Simulation summary

| Formula | Symmetry | Case | measured | Theory | Remark | Result |
|---|---|---|---|---|---|---|
| ZrSiO4 | F-43m | - | ZrSiO4 (body-centred tetragonal, I41/amd): band gap = 6.5 eV (approximate experimental value) | HSE06+D3(BJ) | - | calculated band gap 6.39 eV |
| vacancy-ordered double perovskite potassium hexachlorostannate | Fm3̄m | - | a = 9.99 Å (K2PtCl6 type (J1_1)), density = 2.71 g/cm³ (cubic) | r²SCAN | - | lattice constant a 9.998 Å; density 2.723 g/cm³; mean distance to the nearest neighbour 2.684 Å; shortest distance from Sn to its first shell of neighbours 2.441 Å; longest distance from Sn to its first shell of neighbours 2.441 Å |
| Fe5CoPtNi | P4/mmm | - | - | GGA-PBE | - | magnetic moment 1.92 μB/atom |
| Sb2SeTe2 | - | sheet | - | GGA-PBE | - | ionization potential 5.02 eV |
| TeSe₃ | P4/mmm | uniaxially strained by +1.6% along [001] | - | GGA-PBEsol | - | volume 24.3 Å³/atom |
| wurtzite aluminum arsenide | - | using the GaAs cell parameters | unstrained AlAs (F-43m): smallest direct gap = 3.13 eV (Gamma-Gamma) | GW (G0W0 from PBE) | - | calculated smallest direct gap 2.619 eV |
| Fe2MnPd3Ni2 | Pmmm | - | - | optB88-vdW | not the ground state | magnetic moment 1.31 μB/atom |
| PbSb2O6-type CaSb2O6 | P-31m | - | volume = 13.27 Å³/atom (294 K, diffraction) | revTPSS | - | volume 13.6 Å³/atom |